rock-salt LaS in Fm-3m
functional: rev-vdW-DF2
unit-cell parameter a: 5.850 Å
experiment: a = 5.852 Å (fcc)

RbSb in P212121, No. 19
functional: DFT (PBE)
unit-cell parameter a: 7.357 Å
cell length b: 7.502 Å
c lattice constant: 13.032 Å
experiment: a = 7.315, b = 7.197, c = 12.815 Å (on the paper's own axes)

selenium dioxide in P42/mbc, No. 135
functional: vdW-DF-cx
unit-cell parameter a: 8.289 Å
c lattice constant: 5.098 Å
experiment: a = 8.37, c = 5.061 Å (C47 type)

orthorhombic BaI2 in Pnma
functional: PBE0
unit-cell parameter a: 8.927 Å
cell length b: 5.403 Å
c lattice constant: 10.773 Å
experiment: a = 8.922, b = 5.304, c = 10.695 Å (diffraction, on the paper's own axes)

B1 manganese(II) oxide
functional: r2SCAN+rVV10
unit-cell parameter a: 4.399 Å
experiment: a = 4.447 Å (rocksalt, 298 K)

K2FeGe3Se8 in P21, No. 4
functional: r2SCAN+D4
unit-cell parameter a: 7.426 Å
cell length b: 12.350 Å
c lattice constant: 17.608 Å
crystallographic angle β: 97.06 degrees

praseodymium dihydride in Fm-3m, No. 225
functional: vdW-DF-cx
unit-cell parameter a: 5.511 Å
experiment: a = 5.491 Å (diffraction)

cubic CaZrO3 in Pm-3m
functional: SCAN
unit-cell parameter a: 4.109 Å
experiment: a = 4.02 Å (diffraction)

α-antimony(III) telluride
functional: RPBE
remark: it relaxed far from the starting structure
unit-cell parameter a: 4.369 Å
c lattice constant: 39.005 Å
experiment: a = 4.256, c = 30.363 Å (rhombohedral tetradymite, 300 K, hexagonal setting, powder XRD)

La3Si2 in P4/mbm
functional: DFT (PBE)
unit-cell parameter a: 7.932 Å
c lattice constant: 4.443 Å
experiment: a = 7.87, c = 4.5 Å

erbium monosilicide in Cmcm, No. 63
functional: AM05
unit-cell parameter a: 4.175 Å
cell length b: 10.325 Å
c lattice constant: 3.763 Å
experiment: a = 4.195, b = 10.353, c = 3.779 Å (diffraction, on the paper's own axes)

ZrS3 in P21/m
functional: r2SCANh
unit-cell parameter a: 5.183 Å
cell length b: 3.644 Å
c lattice constant: 9.247 Å
crystallographic angle β: 97.52 degrees
experiment: a = 5.111, b = 3.618, c = 8.973 Å (powder XRD at room temperature, on the paper's own axes)

Zn2Mo3O8 in P63mc, No. 186
functional: SCAN
unit-cell parameter a: 5.755 Å
c lattice constant: 9.897 Å
experiment: a = 5.773, c = 9.912 Å (18 K, diffraction)

PdPb2 in I4/mcm, No. 140
functional: OFR2
unit-cell parameter a: 6.863 Å
c lattice constant: 5.870 Å
experiment: a = 6.849, c = 5.833 Å (CuAl2 type, X-ray diffraction)

silicon pyrophosphate in Pa-3, No. 205
functional: r2SCAN+rVV10
unit-cell parameter a: 7.637 Å
experiment: a = 7.475 Å (cubic)

copper metaborate in I-42d, No. 122
functional: DFT (PBEsol)
unit-cell parameter a: 11.483 Å
c lattice constant: 5.621 Å
experiment: a = 11.484, c = 5.62 Å (tetragonal)

1T-nickel ditelluride in P-3m1, No. 164
functional: vdW-DF-cx
unit-cell parameter a: 3.844 Å
c lattice constant: 5.172 Å
experiment: a = 3.843 Å (CdI2 type, X-ray powder diffraction)

CeRh3 in Pm-3m, No. 221
functional: optB86b-vdW
unit-cell parameter a: 4.031 Å
experiment: a = 4.02 Å (Cu3Au type)

δ-molybdenum mononitride in P63mc, No. 186
functional: B3LYP
unit-cell parameter a: 5.783 Å
c lattice constant: 5.651 Å
experiment: a = 5.737, c = 5.619 Å (powder, neutron diffraction)

Ce7Ni3 in P63mc, No. 186
functional: revPBE+D3
remark: it relaxed far from the starting structure
unit-cell parameter a: 9.258 Å
c lattice constant: 5.870 Å

D022 niobium trialuminide
functional: optB86b-vdW
unit-cell parameter a: 3.840 Å
c lattice constant: 8.609 Å
experiment: a = 3.832, c = 8.597 Å (D0_22, polycrystal, about 0.9 at.% Ni dissolved, X-ray diffraction)

palladium ditelluride in P-3m1, No. 164
functional: DFT-LDA
unit-cell parameter a: 4.010 Å
c lattice constant: 5.037 Å
experiment: a = 4.037, c = 5.126 Å (Cd(OH)2 type, 293 K, X-ray powder diffraction)

NdTe2 in P4/nmm
functional: rev-vdW-DF2
unit-cell parameter a: 4.477 Å
c lattice constant: 9.127 Å
experiment: a = 4.377, c = 9.06 Å (Cu2Sb type)

Cu3SbSe4 in I-42m, No. 121
functional: AM05
unit-cell parameter a: 5.641 Å
c lattice constant: 11.215 Å
experiment: a = 5.654, c = 11.256 Å (298 K)